Simulation summary

| Formula | Symmetry | Case | Functional | Theoretical band gap E_g [eV] | measured |
|---|---|---|---|---|---|
| TiPb | #63 | - | HSE06 | 0.0 | - |
| ZnInGaSe4 | I-4 | - | DD-RSH-CAM | 2.3 | - |
| Ba2Ag2SeTeF2 | #99 | biaxial ε_∥ = -1.5%, (100) plane | HSE06 | 2.2 | - |
| rutile lead dioxide | - | uniaxially strained by +0.75% along [100] | HSE06 | 0.4 | unstrained PbO2 (β, P42/mnm): optical gap = 1.7 eV |
| ordered LaAlSe1.5S0.5 | #8 | - | BEEF-vdW | 0.4 | - |
| Ac4SeS3Cl4 | P-43m | - | LAK | 4.0 | - |
| Ga3PAsSb | #44 | - | LDA | 0.3 | - |
| ordered CuIn0.5Ga0.5SeS | #42 | uniaxially strained by -1.5% along [010] | HSE06 | 1.2 | CuIn0.5Ga0.5SeS (alloy, I-42d): band gap = 1.56 eV (nanostructure, 295 K, optical absorption) |
| Rb3YCl6 | R-3 | - | PBEsol | 5.2 | - |
| sulfur trioxide (SO3) | #14 | biaxial ε_∥ = +3%, (010) plane | HSE06+D3(BJ) | 7.8 | - |
| CuRh2Zn | #119 | in the IrRh2Zn lattice | HSE06 | 0.0 | - |
| BaSbO3 | R-3 | on the lattice of BaBiO3 | LDA | 0.7 | unstrained BaSbO3 (breathing-distorted cubic perovskite, Fm-3m): smallest direct gap = 2.54 eV (powder, 300 K, diffuse reflectance spectroscopy) |
| CoAuBi3 | #11 | biaxial ε_∥ = +1%, (001) plane | optB88-vdW | 0.0 | - |
| ScZrSiGeAs2 | #25 | - | PBEsol | 0.0 | - |
| CaSnTe2 | P1 | - | HSE06 | 0.4 | - |
| Cu2CdSiSTe3 | #8 | - | HSE06 | 1.4 | - |